First-principles data

SiGe₂P₄ in P2₁/m
functional: PET-OMAD-S (machine-learned potential)
lowest Γ-point phonon frequency excluding acoustic modes (imaginary reported as negative): -109.9 cm⁻¹

WTi₃Si₄ in Pmm2, at 4 GPa
functional: PET-OMat-S (machine-learned potential)
volume per atom: 15 Å3/atom

ScCu₂InO₄ in C2/m, +3% biaxial strain in the (010) plane, other dimensions held
functional: r2SCAN
remark: doubtful
hole effective mass (harmonic mean over directions): 4.069 mₑ

GaSiGe₂ in P1, P1 order with 50% unlike pairs
functional: LDA
ρ_calc: 5.891 g/cm3
average nearest-neighbor distance: 2.533 angstrom
cell parameter a: 5.514 angstrom
b: 7.047 angstrom
lattice parameter c: 7.054 angstrom

ordered Ta₁.₆Nb₀.₄B in C2/m
functional: PBEsol
ρ_calc: 13.09 g/cm3
average nearest-neighbor distance: 2.235 angstrom
cell parameter a: 19.19 angstrom
b: 3.147 angstrom
lattice parameter c: 7.377 angstrom
lattice parameter β (conventional cell): 106.0 deg

Hf₄ZrCN₄ in Imm2, -0.8% biaxial strain in the (001) plane
functional: MACE-MPA-0 (machine-learned potential)
strain energy: 2.599 meV per atom
avg. in-plane stress (+ = tension): -4.436 GPa

GaSBr, two-dimensional (2D) nanosheet
functional: PBEsol+SOC
calculated Eg: 1.4 eV

chalcopyrite ZnSiAs₂, -3% biaxial strain in the (100) plane
functional: PBEsol
remark: doubtful
average electronic part of the relative permittivity: 12.85
zero-frequency electronic refractive index (directional average): 3.584
experiment: unstrained ZnSiAs2 (I-42d): electronic permittivity 10.475 (along c); unstrained ZnSiAs2 (chalcopyrite, I-42d): refractive index 3.19 (at 10600 nm)

W2SeTe3 in P3m1
functional: LDA
volume per atom: 23 Å3/atom

Ag₃Sn in P6̄m2, at 7.5 GPa
functional: PBE+D3
volume per atom: 18 Å3/atom
experiment: Ag3Sn (Pmmn) at ambient pressure: volume 18.49 Å³/atom (diffraction)

HfZr3O8 in R-3m
functional: r2SCAN
calculated Eg^dir: 4.283 eV

InGaS3 in P63/mmc
functional: PBEsol
formation energy per atom: -0.5 eV atom⁻¹

TiNbCSi in R3m
functional: SevenNet-l3i5 (machine-learned potential)
bulk modulus: 157 GPa

Pb₂ZrSnO₆ in Pmm2
functional: HSE06@PBE
calculated Eg: 3.5 eV

FeSe, two-dimensional (2D) nanosheet, +1% uniaxial strain along a shortest lattice vector
functional: PBE
remark: doubtful
work function Φ: 4.4 eV

B3PSb2 in P3m1
functional: HSE06+D3(BJ)
calculated Eg^dir: 1.661 eV

marcasite-type NiSb₂, -0.8% biaxial strain in the (010) plane
functional: PBEsol
remark: without LO-TO splitting
top zone-centre optical mode: 248 cm⁻¹

KLaHf₂O₆ in P4/mmm
functional: SevenNet-0 (machine-learned potential)
formation energy per atom: -3.3 eV atom⁻¹

Cd₃PSb in Pmm2, -1% biaxial strain in the (001) plane
functional: PBEsol
near-Fermi-level density of states (DOS, window half-width ≈ 0.2 eV): 0.184 states/eV per atom
strain energy: 1.434 meV per atom
avg. in-plane stress (+ = tension): -0.757 GPa

Mo₆Cu₇ in R3̄m
functional: SCAN
remark: doubtful: it includes the strain energy of another functional's geometry
formation energy per atom: 0.2 eV atom⁻¹

CsKPdBr₄ in Pmmm, +4.5% shear strain between [100] and [010]
functional: PBE
strain energy: 0.867 meV per atom
σ_shear: 0.153 GPa

zinc-blende AlP in F4̄3m, -4.5% uniaxial strain along [110]
functional: LDA
strain energy: 17.86 meV per atom
axial stress under uniaxial loading (tensile positive): -6.460 GPa

SnSiP2 in P3m1
functional: PBE
formation energy per atom: 0.0 eV atom⁻¹

rutile (TiO₂)
functional: GFN1-xTB (tight binding)
electron band mass: 1.15 mₑ
experiment: TiO2 (anatase, I41/amd): electron mass 1 m_e (single crystal)